First-principles data

Formula  Symmetry  Case  Functional  Remark  Theoretical bandgap [eV]  expt.
CdSnO3  C2/m  -  PW91  -  0.91  CdSnO3 (Pnma): band gap 3.0 eV (powder)
Si2SnGe  P21/m  -  DFT-PBEsol  doubtful: the gap is so narrow that the bands may be crossed or inverted  0.11  -
Al2Cu  Immm  -  r2SCAN+D3(BJ)  -  0.00  Al2Cu (Al2Cu type, I4/mcm): band gap 0 eV (a metal, no gap)
ZnS  -  (10-10) thin film, t ≈ 10 Å, outermost S atoms replaced with Te  HSE06@PBE  -  1.61  -
NbWSe4  -  two-dimensional structure  DFT-HSE06  doubtful: a reported test of magnetic order or of stability may not show what is said of it  0.00  -
WS2  P63/mmc  two-dimensional structure, layer count 5  DFT-PBE  -  1.03  WS2 (P63/mmc): optical gap 1.98 eV (nanostructure, 1 layer, room-temperature photoluminescence)
SnSO4  Pnma  -  r2SCAN+rVV10  -  4.19  -
ordered AlP0.125As0.875  Cm  -  DFT-r2SCAN  -  1.80  -